First-principles data

compound  space group  case  functional  result  experiment
ordered Mg₀.₅Zn₀.₅F₂  Cmmm, #65  -  DFT-r2SCAN  computed largest energy gap near the Fermi level 5.821 eV; computed ε(lowest unoccupied) − ε(highest occupied) 5.821 eV  -
InO₈Si₂Ta  I4̄m2, #119  -  DFT-PBE  computed largest energy gap near the Fermi level 3.556 eV; computed ε(lowest unoccupied) − ε(highest occupied) 3.556 eV  -
HfSnSSe3  P3m1  neutral S-on-Hf antisite, 24-atom cell  r2SCAN+D3(BJ)  computed largest energy gap near the Fermi level 0.793 eV; computed ε(lowest unoccupied) − ε(highest occupied) 0.793 eV  -
magnesium silicon nitride  P3m1, #156  -  DFT-PBE  computed largest energy gap near the Fermi level 1.483 eV; computed ε(lowest unoccupied) − ε(highest occupied) 1.483 eV  MgSiN2 (Pna21): band gap 5.6 eV (X-ray emission and absorption)
ordered InSe₀.₇₅S₀.₂₅  P3m1, #156  neutral Se vacancy (site 1 of 3), 32-atom cell  DFT (LDA)  computed largest energy gap near the Fermi level 0.351 eV; computed ε(lowest unoccupied) − ε(highest occupied) 0.351 eV  -
zinc-blende AlAs  F-43m  Ge substituting for As, 1 in 27  DFT (LDA)  computed largest energy gap near the Fermi level 1.357 eV; computed ε(lowest unoccupied) − ε(highest occupied) 0.000 eV  undoped AlAs (zinc blende, F-43m): band gap 2.2 eV (300 K)
Hg₂Te₃Zn  Imm2, #44  -  DFT-r2SCAN  computed largest energy gap near the Fermi level 0.227 eV  -
copper(I) oxide  P4₂/nnm, #134  under -1.5% of biaxial strain in the (001) plane  DFT-HSE06  computed largest energy gap near the Fermi level 2.051 eV; computed ε(lowest unoccupied) − ε(highest occupied) 2.051 eV  unstrained Cu2O (Pn-3m): band gap 2.1 eV (298 K)
AlAsB₂P₂  Imm2, #44  Si incorporated on the Al sublattice, 1 in 5  DFT-PBE  computed largest energy gap near the Fermi level 0.312 eV; computed ε(lowest unoccupied) − ε(highest occupied) 0.000 eV  -
2H-tin(IV) sulfide  P3̄m1, #164  under -1.6% of biaxial strain in the (0001) plane  r2SCAN+D3(BJ)  computed largest energy gap near the Fermi level 1.855 eV; computed ε(lowest unoccupied) − ε(highest occupied) 1.855 eV  unstrained SnS2 (hexagonal, P-3m1): band gap 2.3 eV
Ba₂O₆SnZr  P4/mmm, #123  neutral O vacancy (next to 2 Sn), 30-atom cell  DFT-PBE  computed largest energy gap near the Fermi level 0.697 eV; computed ε(lowest unoccupied) − ε(highest occupied) 0.697 eV  undoped BaZr0.5Sn0.5O3 (alloy, Pm-3m): band gap 4.2 eV (UV-vis diffuse reflectance at room temperature)
Ba₂O₆TiZr  P4mm, #99  As incorporated on the O sublattice (next to 1 Ti), 1 in 24  DFT-PBEsol  computed largest energy gap near the Fermi level 0.913 eV; computed ε(lowest unoccupied) − ε(highest occupied) 0.000 eV  undoped Ba2O6TiZr (alloy, Pm-3m): band gap 3.3 eV (diffuse reflectance)